First-principles data

ordered Ge₂.₅Si₀.₅N₄ (space group R-3m, No. 166), -1.6% biaxial strain in the (0001) plane
functional: DFT (PBEsol)
computed minimum direct band gap: 2.132 eV

MnCuZnAl (space group P4mm, No. 99), at 12 GPa
functional: DFT (PBE)
net magnetization: 0.56 Bohr magnetons per atom

Sn₃PtSe₈ (space group P-3m1, No. 164), +2% biaxial strain in the (0001) plane, other dimensions held
functional: rev-vdW-DF2
average nearest-neighbor distance: 2.720 Å
shortest Se–neighbor distance in the first coordination shell: 2.574 Å
first-shell Se bond distance (max.): 2.774 Å

ordered W₀.₅Mo₀.₅ (space group Cmmm, No. 65), -2% biaxial strain in the (010) plane
functional: DFT (PBE)
minimum optical phonon frequency ω_min at the Γ point (imaginary modes negative): 157.1 cm-1

K2FeGaF7 (space group Imma)
functional: PBE+U
formation energy per atom: -2.96 eV/atom

C-type lanthanum oxide
functional: DFT (PBEsol)
remark: without LO-TO splitting
highest-frequency Γ mode without LO–TO splitting: 508 cm-1
experimental value: La2O3 (P-3m1): highest zone-centre phonon 408 cm⁻¹ (single crystal, Raman spectroscopy)

PbNbO3 (space group Pm-3m)
functional: DFT (PBEsol)
cell volume per atom: 13.2 Å³/atom

SnGeSiN₄ (space group Pm, No. 6), +2% biaxial strain in the (001) plane
functional: DFT (PBE)
unit-cell edge length a: 8.370 Å
cell parameter along the b axis: 3.209 Å
c-axis length: 8.211 Å
volumetric mass density: 4.798 g cm⁻³
average nearest-neighbor distance: 1.834 Å
shortest Sn–neighbor distance in the first coordination shell: 2.003 Å

InAgSi₂O₆ (space group I-42m, No. 121)
functional: SevenNet-0 (machine-learned potential)
cell volume per atom: 9.4 Å³/atom

W₂MoReS₈ (space group P-6m2, No. 187), +1.5% shear strain between [1-100] and [11-20]
functional: rev-vdW-DF2
electronic density of states near the Fermi level (within about 0.4 eV): 0.301 states/eV per atom
strain-induced change in total energy: 0.919 meV per atom
shear stress σ_s: 1.091 GPa

HfSnS₄ (space group P-3m1, No. 164)
functional: DFT (LDA)
cell volume per atom: 21.3 Å³/atom

GaAlNBi (space group Pmm2, No. 25)
functional: DFT (PBE)
bulk modulus K: 66 GPa